| compound | space group | case | experiment | method | remark | result |
|---|---|---|---|---|---|---|
| H8W3 | No. 65 | - | - | PBE | - | crystallographic density D_x 10.17 g/cm^3; mean nearest-neighbour distance 1.788 Å; unit-cell parameter a 5.404 Å; unit-cell edge length b 9.773 Å; c-axis lattice parameter 3.460 Å; average distance from the H site to its first coordination shell 1.811 Å |
| ordered Ga0.5Al0.5N | No. 8 | - | - | LDA | - | heat of formation -1.46 eV atom⁻¹ |
| molybdenum mononitride | No. 194 | - | - | r2SCAN | - | N(E) within ~0.2 eV of E_F 0.356 states/eV per atom; energy per atom referenced to the P63mc structure 11.91 meV per atom |
| InS | P-6m2 | - | InS (Pnnm): highest zone-centre phonon = 317.6 cm⁻¹ (single crystal, 300 K, Raman scattering) | SevenNet-l3i5+D3(BJ) (machine-learned potential) | without LO-TO splitting | highest Γ-point phonon frequency 286 cm-1 |
| ordered Mg0.5Zn0.5Se | No. 156 | +1.6% biaxial strain in the (0001) plane, other dimensions held | - | vdW-DF-cx | - | calculated minimum vertical band gap 1.599 eV |
| CoMg2O3 | No. 71 | - | - | PBE+U | - | maximum spin magnetic moment on a single atom 2.670 μB |
| LiRu2Ta | No. 225 | on the lattice of LiWRu2 | - | r2SCAN | - | N(E) within ~0.2 eV of E_F 0.728 states/eV per atom; mean Fermi velocity ⟨v_F⟩ 4.343 10⁵ m/s; modulus of rigidity (Hill average) 75.87 GPa; VRH Young's modulus 205.3 GPa; elastic tensor component C11 346.6 GPa; elastic tensor component C12 175.9 GPa |
| aluminum orthotantalate | No. 12 | +1.5% biaxial strain in the (001) plane | - | PBE | - | E_strain 5.776 meV per atom; mean biaxial stress (tension positive) 5.259 GPa |
| Ga2BSb3 | P3m1 | - | - | PBEsol | - | heat of formation 0.18 eV atom⁻¹ |
| cubic perovskite lead hafnium oxide | - | at 6 GPa | - | PBE | doubtful | direction-averaged hole mass m_h (harmonic mean) 0.472 m₀ |
| Mn3Sb2Ta3 | No. 25 | +1.2% biaxial strain in the (010) plane | - | PBE | - | N(E) within ~0.2 eV of E_F 0.654 states/eV per atom; electron spin polarization in an energy window around E_F 30.57 %; maximum spin magnetic moment on a single atom 2.439 μB; E_strain 4.581 meV per atom; mean biaxial stress (tension positive) 3.601 GPa |
| BiSbSnTe4 | - | isolated sheet | - | PBE | - | CBM effective mass 0.11 m₀ |
| ordered AlAs0.5Sb0.5 | No. 115 | - | - | LDA (VWN) | - | N(E) within ~0.2 eV of E_F 0.377 states/eV per atom |
| ordered AlP0.5As0.5 | No. 156 | - | - | r2SCAN | - | unit-cell parameter a 3.943 Å; c-axis lattice parameter 19.32 Å; crystallographic density D_x 3.060 g/cm^3; mean nearest-neighbour distance 2.398 Å; shortest bond length from Al to its first coordination sphere 2.373 Å; longest Al bond length in the first coordination shell 2.456 Å |
| NbScSi2 | No. 38 | - | - | rSCAN | - | N(E) within ~0.2 eV of E_F 0.650 states/eV per atom; mean Fermi velocity ⟨v_F⟩ 3.556 10⁵ m/s |
| NiPdSi2 | No. 4 | +0.5% biaxial strain in the (010) plane | - | PBE | - | N(E) within ~0.2 eV of E_F 0.331 states/eV per atom; E_strain 0.238 meV per atom; mean biaxial stress (tension positive) 0.395 GPa |